Ba2CdS3 (Pnma): calculated and measured properties

Volume: calculated: BLYP 30.38 Å³/atom; MACE-MPA-0 (machine-learned potential) 29.08 Å³/atom; PET-OMat-S (machine-learned potential) 29.26 Å³/atom; rev-vdW-DF2 28.74 Å³/atom; DFT-PBEsol 27.26 Å³/atom; DFT-r2SCAN 28.42 Å³/atom; PET-MAD-S 1.6 (machine-learned potential) 28.42 Å³/atom; r2SCAN+rVV10 27.88 Å³/atom; r2SCANh 28.33 Å³/atom; DFT-HSE06 28.53 Å³/atom | expt.: 27.77 Å³/atom (diffraction)